{"formula": "Y2Zn3Si", "sg": "P6/mmm", "xc": "r²SCAN+rVV10", "net moment [μB/atom]": 0.00}
{"formula": "TlSbO3", "sg": "R-3, rhombohedral", "xc": "DFT (r2SCAN)", "volume [Å³/atom]": 18.3, "observed": "TlSbO3 (P6322): volume = 17.40 Å³/atom (diffraction)"}
{"formula": "K3OBr", "sg": "P6_3/mmc, hexagonal", "xc": "vdW-DF-cx", "net moment [μB/atom]": 0.00}
{"formula": "BaGa2Al2", "sg": "I4/mmm, tetragonal", "xc": "DFT (r2SCAN)", "share of sunlight that a flat surface absorbs [%]": 41, "plasmonic quality −ε1/ε2 at 250 nm": 1.19, "reflectance at 250 nm [%]": 65, "transmittance of daylight through a film 10 nm thick [%]": 13, "contrast of the reflectance between polarisations at 250 nm [points]": 6}
{"formula": "Cu3AlSn", "sg": "P-6m2, hexagonal", "xc": "DFT (r2SCAN)", "phonon-limited resistivity at 300 K [μΩ cm]": 6.3}
{"formula": "LaNi2H4", "sg": "P6/mmm, hexagonal", "xc": "DFT (r2SCAN)", "volume [Å³/atom]": 10.0}
{"formula": "NbNS", "sg": "P2_1/m, monoclinic", "xc": "r²SCAN, of the electrons alone, at long wavelengths", "birefringence": 1.333, "refractive index": 3.447}
{"formula": "TlPd2Se3", "sg": "P-3m1, trigonal", "xc": "DFT (r2SCAN)", "volume [Å³/atom]": 23.6}
{"formula": "ThGeSiN4", "sg": "I-4", "xc": "DFT (r2SCAN)", "electronic permittivity": 5.73, "lowest optical vibration at Γ [cm⁻¹]": 137, "highest vibration at Γ, with the longitudinal shift [cm⁻¹]": 952, "mean frequency of the polar vibrations [cm⁻¹]": 189}
{"formula": "Ta2Ni3S8", "sg": "Pbam, orthorhombic", "xc": "r²SCAN with independent particles and HSE06's gap", "limiting solar efficiency of a film 100 nm thick [%]": 24.9}
{"formula": "antiperovskite Sr3SbN", "xc": "r²SCAN, of the electrons alone, at long wavelengths", "birefringence": 0.000, "refractive index": 2.861}
{"formula": "YPaPoO6", "sg": "C2/m", "xc": "DFT (r2SCAN)", "volume [Å³/atom]": 13.0}